| Compound | Space group | System | Functional | Néel temperature by linear response [K] | experiment |
|---|---|---|---|---|---|
| orthorhombic cesium yttrium manganese sulfide (CsYMnS3) | Cmcm | - | r²SCAN linear response, Monte Carlo | 105 | - |
| orthorhombic manganese copper phosphide (MnCuP) | Pnma | - | r²SCAN linear response, Monte Carlo | 662 | - |
| quadruple perovskite TmCu3Fe4O12 | Im-3 | - | r²SCAN linear response, Monte Carlo | 617 | - |
| cubic thallium palladium fluoride (TlPdF3) | Pm-3m | - | r²SCAN linear response, Monte Carlo | 771 | - |
| tetragonal thallium titanium chloride (Tl2TiCl5) | P4/mmm | - | r²SCAN linear response, Monte Carlo | 10 | - |
| rhombohedral thallium cobalt bromide (TlCoBr3) | R-3c | transition: Néel | PBE+U linear response, Monte Carlo | 177 | - |
| tetragonal lithium magnesium manganese arsenide (Li2Mg2Mn3As4) | I-42m | transition: Néel | r²SCAN linear response, Monte Carlo | 267 | - |
| cubic perovskite potassium cobalt fluoride | - | transition: Néel | r²SCAN linear response, Monte Carlo | 213 | Néel temperature 114 K (cubic perovskite) |
| orthorhombic KCu(CO3)F | Pmc2_1 | - | r²SCAN linear response, Monte Carlo | 60 | - |
| alpha-iron(III) fluoride | - | transition: Néel | r²SCAN linear response, Monte Carlo | 491 | Néel temperature 362.2 K (VF3 type, canted antiferromagnet, magnetic measurement) |
| tetragonal rubidium cobalt palladium chloride (Rb2CoPdCl6) | P4/mmm | - | r²SCAN linear response, Monte Carlo | 556 | - |
| tetragonal RbCuCl2F | I4/mcm | transition: Néel | r²SCAN linear response, Monte Carlo | 156 | - |
| Ca3Fe2O5Br2 | I4/mmm | - | r²SCAN linear response, Monte Carlo | 641 | - |
| tetragonal CaFeO2Br | P4mm | - | r²SCAN linear response, Monte Carlo | 528 | - |
| trigonal potassium nickel cobalt fluoride (K2Ni2CoF9) | P3m1 | transition: Néel | r²SCAN+U linear response, Monte Carlo | 286 | - |
| rhombohedral palladium titanium fluoride (PdTiF6) | R-3 | transition: Néel | r²SCAN linear response, Monte Carlo | 24 | - |
| layered LiVO2 | - | - | r²SCAN linear response, Monte Carlo | 205 | - |
| monoclinic nickel iron oxide (Ni4FeO5) | C2/m | - | r²SCAN linear response, Monte Carlo | 459 | - |
| orthorhombic K2Ca2CuO2(CO3)2 | Fmmm | - | r²SCAN linear response, Monte Carlo | 195 | - |
| cubic perovskite potassium manganese chloride | - | transition: Néel | r²SCAN linear response, Monte Carlo | 163 | KMnCl3 (phase not stated): Néel temperature 100 K (magnetic resonance) |
| tetragonal Sr3Fe2O5Cl2 | I4/mmm | - | r²SCAN linear response, Monte Carlo | 546 | Néel temperature 590 K (by neutron diffraction, on a powder) |
| NaFeS2 | I-42d | - | r²SCAN linear response, Monte Carlo | 1024 | - |
| LiMnO2 | P21/c | - | r²SCAN linear response, Monte Carlo | 373 | LiMnO2 (Pmmn): Néel temperature 261.5 K (by neutron diffraction, on a powder) |
| tetragonal barium iron selenide (BaFe2Se4) | I4/m | - | r²SCAN linear response, Monte Carlo | 401 | - |